First-principles data

We ran Boltzmann equation in r2SCAN on hexagonal vanadium(II) sulfide (space group P6₃/mmc, no. 194) (temperature: 300) and found that its mean relative phonon linewidth at 300 K (BTE, r2SCAN) is 0.81 % and its r2SCAN BTE coherent share of κ_lat at 300 K is 0.51 %.
We ran r²SCAN on cubic Hf₆Ga₂O (space group Fm-3m, no. 225) and found that its calculated electronic band gap is 0.18 eV.
When hexagonal Sc₂Zr₃Pt₃ (space group P6₃/mcm, no. 193) is calculated with r²SCAN, the magnetization M is 0.00 Bohr magnetons per atom.
When tetragonal Zr₅Cu₄ (space group I4/mmm, no. 139) is calculated with r²SCAN (remark: the magnetic order is undecided), the magnetization M is 0.00 Bohr magnetons per atom.
We ran r²SCAN on cubic Pd₂B (space group Fm-3m, no. 225) and found that its mean atomic volume is 12.6 Å³/atom. As measured, Pd2B (Pnnm) has a volume of 12.47 Å³/atom (diffraction).
We ran r²SCAN on orthorhombic dicobalt phosphide (space group Pnma, no. 62) and found that its magnetization M is 0.00 Bohr magnetons per atom.
We ran HSEsol on tetragonal Cs₂SnI₂Cl₄ (space group I4/mmm, no. 139) and found that its static dielectric constant κ is 7.7.
We ran HSE on rhombohedral NaSbTe₂ (space group R-3m, no. 166) and found that its calculated electronic band gap is 1.16 eV. When NaSbTe2 (alloy, Fm-3m) is measured, the band gap is 0.47 eV.
When tetragonal MnNi₈ (space group I4/mmm, no. 139) is calculated with r²SCAN, the mean atomic volume is 10.8 Å³/atom.
We ran phonons at Γ and the response to a field (r2SCAN+rVV10) on rhombohedral Sr₂BiI (space group R-3m, no. 166) (temperature: 900, bands: hse06, carriers: electrons, doping: 19) and found that its DC dielectric constant specified in the AMSET settings is 11.7 and its effective PO phonon energy ħω_PO is 15 meV.
We ran r²SCAN on MgNbN2 (space group I41/amd) and found that its transparency bandwidth above the lowest plasmon energy is 0.00 eV, its spectral width of the hyperbolic region is 1.09 eV, its C* value in CIELAB colour space is 22, its L* is 59, its CIELAB a* is 22 and its b* (yellowness/blueness) is 5.
When monoclinic MgBr₂·6H₂O (space group C2/m, no. 12) (gap: G0W0) is calculated with the Bethe-Salpeter equation (on r2SCAN's bands, from G0W0's gap), the calculated excitation energy of the lowest bright exciton (using the G0W0 quasiparticle gap) is 6.63 eV.
We ran r²SCAN on Cs4BaSr3Sb3AsO12 (space group P3) and found that its mean atomic volume is 22.1 Å³/atom.
When rhombohedral CsW₃Br₃Cl₄ (space group R3, no. 146) (temperature: 300) is calculated with Boltzmann equation in PET-MAD, on a structure that the potential relaxed and DFT didn't, the orientationally averaged κ_ph at T = 300 K from the BTE with MLIP force constants is 0.17 W/m·K, the lattice thermal conductivity along the most conductive direction at 300 K from the Boltzmann transport equation with a machine-learned potential is 0.19 W/m·K, the lattice thermal conductivity along the least conductive direction at 300 K (BTE, machine-learned potential) is 0.14 W/m·K, the max/min LTC anisotropy at 300 K (MLIP-BTE) is 1.41, the mean phonon thermal conductivity κ_ph at 300 K for isotopically pure material (Boltzmann transport, machine-learned force field) is 0.17 W/m·K and the average fractional linewidth Γ/ω at T = 300 K from the phonon BTE with an ML potential is 5.52 %.
When the (11-1) surface of AlSb (space group Cm) is calculated with r2SCAN+rVV10 (remark: may be polar), the surface energy γ is 0.63 J m-2.
When trigonal SrAl₂C₂ (space group P-3m1, no. 164) is calculated with r²SCAN, the volumetric mass density is 3.89 g/cm³, the decomposition energy (negative if stable) is -4 meV/atom and the atomisation energy per atom is 5.07 eV atom⁻¹.
When CaTh3C6 (space group R3c) is calculated with r²SCAN, the modulus of elasticity in shear is 49 GPa and the tensile modulus is 126 GPa.
We ran PBE0 on monoclinic RbTlEr₄Ta₂W₄O₂₄ (space group P2, no. 3) (remark: 4f levels left out) and found that its calculated electronic band gap is 5.18 eV.
We ran Boltzmann equation in r2SCAN+U on MoBO3 (space group R-3c) (temperature: 300) and found that its mean phonon Γ/ω at 300 K (r2SCAN+U BTE) is 0.58 % and its wave-like tunneling fraction of the lattice thermal conductivity at 300 K from the Boltzmann transport equation with r2SCAN+U is 0.81 %.
When hexagonal Be₂Al (space group P6₃/mmc, no. 194) is calculated with r²SCAN, the magnetization M is 0.00 Bohr magnetons per atom.
When tetragonal Be₂GeSiN₄ (space group I-4, no. 82) (carriers: holes, per-atom: 0.1) is calculated with r²SCAN, the r2SCAN superconducting transition temperature at a doping of 0.1 holes per atom is 12.8 K, the anisotropic T_c at a doping of 0.1 holes per atom (r2SCAN) is 13.7 K, the electron-phonon coupling strength calculated with r2SCAN at a hole concentration of 0.1 per atom is 0.59 and the logarithmic average phonon frequency ω_log at 0.1 holes per atom in r2SCAN is 53.8 meV.
We ran r²SCAN on orthorhombic Cs₂ZnPb (space group Cmcm, no. 63) and found that its mean atomic volume is 45.3 Å³/atom.
When monoclinic TlGeTe₂ (space group P2₁/c, no. 14) is calculated with r²SCAN, the bulk modulus is 12 GPa.
We ran r2SCAN+rVV10 on tetragonal Rb₄Bi₄O₁₁F (space group I4/mmm, no. 139) and found that its heat of formation is -1.42 eV atom⁻¹.